- tetragonal Pt<sub>4</sub>Se (#114): rMS-RPBEl electronic density of states near the Fermi level (within about 0.4 eV) 0.599 states/eV per atom
- C16H6Cl2N4 (P21/c): rVV10 mean atomic volume 11.1 Å³ per atom [expt.: volume = 11.69 Å³/atom (296 K, diffraction)]